Calculated properties

Task: estimate the DFT (PBEsol) result for hcp Ag (P63/mmc) (started as hcp).
Answer: volume 16.6 Å3/atom
In the lab, it shows a volume of 17.81 Å³/atom (diffraction).

Q: What does DFT (PBE) give for rock-salt YAs (Fm-3m) (-0.75% uniaxial strain along [001])?
A: The lowest zone-center optical phonon frequency (negative if imaginary) is 175.6 cm⁻¹.